Formula  Symmetry  Case  Theory  Calculated VBM–CBM gap [eV]  lab value
YSc4InN6  C2/m  +2.4% biaxial strain in the (001) plane  r²SCAN  1.1  -
rhombohedral LaAlO3  R-3c  -  HSE  5.5  band gap 5.6 eV (single crystal, optical measurement)
MnNBr  P6̄m2  with the lattice vectors of ReNBr  DFT-LDA  0.0  -
TiSiO₄ (titanium orthosilicate)  Cmmm  biaxially strained by +2% in the (001) plane, cell otherwise fixed  GGA-PBEsol  1.1  -